First-principles data

Calculations on ordered Mg0.5Zn0.5O (11-20) [P3m1, No. 156] (4.9 Å film) with GGA-PBEsol yield an E_vac − E_VBM of 5.74 eV.
Calculations on a (11-20)-cut slab of GaInNAs (about 7 Å thick (on the ordered crystal's own axes), with Sb for the outermost As) with GGA-PBE yield an avg. NN distance rNN of 2.190 Å, a z_max − z_min of the atomic positions of 7.475 Å and a separation between a replacement atom and the closest atom in the rest of the thin film of 2.776 Å.
Experiment gives Ca2N (R-3m) a work function of 3.5 eV (photoemission). Calculations on the (11-20) surface of Ca2N [R-3m] (9.0 Å film) with GGA-PBE yield a vacuum work function of 2.34 eV.
With GGA-PBE, we obtain for a neutral As vacancy in CuPt-ordered GaAs0.5Sb0.5 (28-atom cell, from the pure elements) a defect formation enthalpy ΔHf of 2.49 eV.
Calculations on ordered Cs0.75Rb0.25H [Pm-3m, No. 221] with SCAN yield an electron effective mass of 0.48 m_0.
Calculations on zinc-blende Si0.5Ge0.5 (110) (9.8 Å film, hydrogen-capped) with HSE06@PBE yield an EA of 3.16 eV.
With GGA-PBEsol, we obtain for PdNiPt2Ir4Si8 [Cm, No. 8] a theoretical density of 11.37 g cm⁻³, an avg. NN distance rNN of 2.389 Å, a lattice parameter a of 10.81 Å, a cell length b of 6.981 Å, a lattice parameter c of 8.071 Å and a conventional unit-cell parameter β of 132.0 degrees.
Calculations on a 2D sheet of SnHfSe2Te2 [Pm, No. 6] (1 layer) with PBE+D3(BJ) yield a density of states N(E) averaged over approximately EF ± 0.2 eV of 0.243 states/eV per atom.
Calculations on FeCo (100) [C2/m, No. 12] (16.9 Å film) with MEAM (force field) yield a surface energy of 2.42 J/m^2.
Calculations on the (100) surface of beta-GaAlO3 [C2/m] (5.9 Å film) with SevenNet-l3i5 (machine-learned potential) yield a surface energy of 0.61 J/m^2.
Calculations on wurtzite AlAs [P63mc] with GGA-PBEsol (remark: doubtful) yield a lattice parameter a of 4.011 Å, a lattice parameter c of 6.592 Å and an avg. NN distance rNN of 2.459 Å.
With GGA-PBEsol, we obtain for IrPd (10-11) [R-3m, No. 166] (9.4 Å film) an avg. NN distance rNN of 2.645 Å, a geometric slab thickness excluding atomic radii of 8.756 Å and a shortest interatomic distance of 2.592 Å.